Calculated properties

SrCaI4 [Cmmm]; optB88-vdW; volume 45.3 Å^3/atom
In4NAs2P [P3m1]; DFT (r2SCAN); volume 24.4 Å^3/atom
hcp Al [P63/mmc]; hybrid DFT (HSE06); volume 16.4 Å^3/atom; vs observed: Al (Fm-3m): volume 16.60 Å³/atom (diffraction)
V2SnSrO8 [P-3m1], (11-20)-plane biaxial strain: -3%; DFT (r2SCAN); volume 14.8 Å^3/atom